First-principles data

compound & symmetry & system & expt. & functional & result \\
\hline
CdZnSeTe & P3m1 & - & - & r2SCAN & atomic volume 28.7 Å^3/atom \\
Mg$_2$HfTiO$_6$ & Fm$\bar{3}$m, cubic & - & - & SevenNet-0 (machine-learned potential) & atomic volume 12.4 Å^3/atom \\
NaLaHf$_2$O$_6$ & P4/mmm, tetragonal & - & - & PBEsol & elastic stiffness c33 374.2 GPa; elastic stiffness c44 63.17 GPa; isotropic Poisson ratio (VRH) 0.290; polycrystalline longitudinal sound velocity 6.257 km/s; polycrystalline shear wave velocity 3.403 km/s; elastic Debye temperature θ$_D$ 475.7 K \\
Mg$_2$ZnO$_3$ & P$\bar{3}$m1, trigonal & uniaxial strain ε = +0.8% along [0001] & - & PET-OMat-S+D3(BJ) (machine-learned potential) & strain energy E$_s$ 0.565 meV/atom; σ (uniaxial, tension positive) 2.370 GPa \\
Ta$_3$NbC$_4$ & C2/m, monoclinic & +2% (001) biaxial strain & - & WC & theoretical band gap E$_g$ 0.00 eV \\
NiTe & - & freestanding sheet, biaxial strain ε$_∥$ = +2.4% & - & LDA & electronic density of states near the Fermi level (within about 0.2 eV) 0.920 states/eV per atom \\
InS & R3m, rhombohedral & same cell size and shape as InSe & unstrained InS (Pnnm): smallest direct gap = 2.44 eV (single crystal, 300 K, optical measurements) & LDA (VWN) & theoretical direct gap E$_g$,dir 0.156 eV \\
Zr$_2$TiSnTe$_8$ & P2/m, monoclinic & - & - & PBE & formation enthalpy -0.62 eV atom⁻¹ \\
BaCu$_3$Ga$_4$ & P4/mmm, tetragonal & - & - & PBE & atomic volume 19.4 Å^3/atom \\
PtAg$_2$Au$_3$ & P4mm, tetragonal & - & - & PBEsol & electronic density of states at the Fermi level N(E$_F$) 0.346 states/eV per atom \\
CdCrMnO$_4$ & C2/c, monoclinic & - & - & PBEsol & magnetic moment 0.00 Bohr magnetons per atom \\
PdAuSn$_8$ & C222, orthorhombic & -2.25% (001) biaxial strain & - & rev-vdW-DF2 & electronic density of states near the Fermi level (within about 0.2 eV) 0.379 states/eV per atom \\